First-principles data

Formula  Symmetry  Case  Theory  Remark  Result  lab value
Lu2GaAlO6  R3  -  MACE-MPA-0 (machine-learned potential)  -  bulk modulus B_0 183 GPa  -
ZrPtS4  P2/m  -  GW (G0W0@PBE)  -  calculated band gap 1.26 eV  -
ZrTi3O8  Cmmm  -2.4% biaxial strain in the (010) plane  rigid-ion Morse (force field)  -  cell volume per atom 10.6 A^3/atom  -
LaZrBr2  R3m  +1% biaxial strain in the (0001) plane  PBE+D3(BJ)  doubtful: the average over energy may be far from the value at the Fermi level itself, and can even change the other way  density of electronic states g(E) within roughly 0.2 eV on either side of the Fermi level 1.144 states/eV per atom  -
NbP  I41md  -  SevenNet-l3i5 (machine-learned potential)  -  elastic tensor component C44 100.1 GPa; Poisson's ratio (Hill) 0.278; longitudinal acoustic velocity (polycrystalline average) 7.162 km s⁻¹; polycrystalline shear wave velocity 3.970 km s⁻¹; Debye characteristic temperature from elastic data 521.2 K  C44 109 GPa (tetragonal non-centrosymmetric, single crystal, 77 K, ultrasound pulse-echo)
moissanite-6H (SiC)  -  P63mc (form 2) before relaxation  DFT (PBE)  doubtful: it includes the strain energy of another functional's geometry  formation enthalpy -0.24 eV atom⁻¹  formation enthalpy -65.2 kJ/mol, or -0.338 eV/atom (6H, 298 K)
NiAl  P213  keeping the PtAl lattice  DFT (PBE)  -  wavenumber of the lowest-lying optical phonon at the Brillouin zone centre (negative if imaginary) 107.5 1/cm  -
ordered CdSe0.2Te0.8  I4/mmm  under 4 GPa  DFT (PBEsol)  -  density of electronic states g(E) within roughly 0.2 eV on either side of the Fermi level 0.403 states/eV per atom  -
ordered W0.25Mo0.75O2  P-6m2  -  HSE06@PBE  -  calculated band gap 1.27 eV  -
ordered W0.5Mo0.5O3  -  nanosheet, both in-plane lattice constants changed by +1.6%  PW91  doubtful  valence band maximum below the vacuum level 8.80 eV  -
C  Fd-3m  +1% biaxial strain in the (111) plane, other dimensions held  non-SCC DFTB (tight binding)  without LO-TO splitting  top zone-centre optical mode 1347 1/cm  unstrained C (diamond, Fd-3m): highest zone-centre phonon 1332.3 cm⁻¹ (triply degenerate, only first-order mode, Raman)
CaB2SnO6  R-3  at 3 GPa  DFT (PBEsol)  -  volume change -2.381 %  -
AsSb3Se3Te3  Cm  -  PBE+D3(BJ)  -  formation enthalpy -0.09 eV atom⁻¹  -
ordered PtGe0.5Si0.5  Pmc21  -  DFT (PBEsol)  -  cell volume per atom 15.7 A^3/atom  -
HfTe2I2  -  sheet  r2SCAN+D3(BJ)  -  valence band maximum below the vacuum level 5.50 eV  -
ScAgO3  P63cm  under 4 GPa  DFT (PBE)  -  calculated band gap 0.00 eV  -
CdAl2CGe  P3m1  -  TPSS  -  calculated band gap 0.00 eV  -
Hf7V  P-6m2  -  DFT (LDA)  doubtful: the average over energy may be far from the value at the Fermi level itself, and can even change the other way  density of electronic states g(E) within roughly 0.2 eV on either side of the Fermi level 1.228 states/eV per atom  -
WRu3O8  P2/m  under biaxial strain of +4.5% in the (001) plane, other dimensions fixed  DFT (r2SCAN)  -  ⟨d_NN⟩ 1.972 Å; distance from oxygen to the closest atom in its first coordination shell 1.922 Å; longest O–neighbour distance in the first coordination sphere 2.196 Å  -
δ-WN  -  -  SevenNet-l3i5 (machine-learned potential)  without LO-TO splitting  top zone-centre optical mode 260 1/cm  -
Sr2CaTi2O7  I4mm  uniaxially strained by +0.75% along [001]  DFT (PBE)  -  m_e* 0.61 m0  -
Ge3N4  I-43d  keeping the Zr3N4 lattice  HSE06@PBE  -  calculated E_g^dir 3.913 eV  -
MoAsBr  P-6m2  -  DFT (PBE)  -  density of electronic states g(E) within roughly 0.2 eV on either side of the Fermi level 0.938 states/eV per atom  -
Na3OCl  Pm-3m  +1% biaxial strain in the (001) plane  DFT (LDA)  -  wavenumber of the lowest-lying optical phonon at the Brillouin zone centre (negative if imaginary) 72.06 1/cm; mean clamped-ion dielectric constant 2.974; orientationally averaged refractive index in the long-wavelength limit 1.724; n_e − n_o -0.003  -